formula, symmetry, case, measured, method, remark, result
MgZnHgTe3, Imm2, +2% biaxial strain in the (001) plane, -, DFT (PBEsol), -, volume 32.2 Å³/atom
trigonal In2Ga4As5Sb, No. 156, "uniaxial ε_[11-20] = +2%, ε_⊥ = 0", -, DFT (PBEsol), -, calculated band gap 0.00 eV
orthorhombic PbO (lead oxide), No. 64, -, "PbO (tetragonal alpha-PbO, P4/nmm): band gap 1.9 eV (optical measurement)", HSE06@PBE, -, calculated band gap 2.57 eV
ZrSnO4, P21, -, -, DFT (PBE), -, calculated smallest direct gap 2.962 eV
tetragonal intermetallic MnFeCo2, No. 123, -, -, PET-OMat-S (machine-learned potential), -, shear modulus (Hill average) 90.12 GPa; Young's modulus (Hill average) 227.5 GPa; elastic constant C11 295.7 GPa; elastic constant C12 67.21 GPa; elastic constant C13 117.5 GPa; elastic constant C33 238.0 GPa
orthorhombic SnSrTi2O6 (tin strontium titanium oxide), No. 38, -, -, DFT (PBE), doubtful, hole mass (harmonic mean over directions) 1.493 m_e
hexagonal GaCrP (gallium chromium phosphide), No. 189, -, -, DFT (PBEsol), -, net moment 0.14 μB/atom
Mn3Si, Fm-3m, -, "ordered moment 1.72 μB (single crystal, for Mn, single-crystal neutron diffraction)", LDA (VWN), -, density of states within about 0.2 eV of the Fermi level 1.146 states/eV per atom; mean Fermi velocity 1.691 10⁵ m/s; spin polarisation near the Fermi level 59.21 %; largest spin moment on one atom 1.926 μB
trigonal AlB2P2Sb, No. 156, -, -, DFT (PBE), -, bulk modulus 101 GPa
tetragonal ordered Hf0.25Zr0.25Ti0.5O2, No. 89, -, -, MACE-MPA-0 (machine-learned potential), -, volume 10.8 Å³/atom
hexagonal B2NAs, No. 187, -, -, PBE+rVV10L, -, volume 13.9 Å³/atom
monoclinic TiSn2Si3O12, No. 3, under biaxial strain of -1% in the (100) plane, -, PET-MAD-S 1.6 (machine-learned potential), -, volume 15.0 Å³/atom